DFT results

- CrAu6In intermetallic [P4/mmm, #123]: DFT-HSE06 (remark: not the ground state) density of states N(E) averaged over approximately EF ± 0.4 eV 0.288 states/eV per atom, spin polarization ratio near the Fermi energy 7.94 %, maximum site-projected spin moment 4.161 μ_B
- La2YPt2 intermetallic [P4/mbm, #127], neutral yttrium antisite on the platinum site, 30-atom host supercell, chemical potentials taken from the elemental phases: vdW-DF-cx (remark: doubtful: it includes the strain energy of another functional's geometry) energy of formation 3.47 eV
- pyrite-type PbO2 [Pa-3, #205]: SevenNet-0 (machine-learned potential) mean atomic volume 13.6 Å³/atom; vs measured: PbO2 (P42/mnm): volume = 13.88 Å³/atom (diffraction)
- CrRh6Pd intermetallic [P4/mmm, #123]: DFT-r2SCAN (remark: doubtful) mean atomic volume 13.8 Å³/atom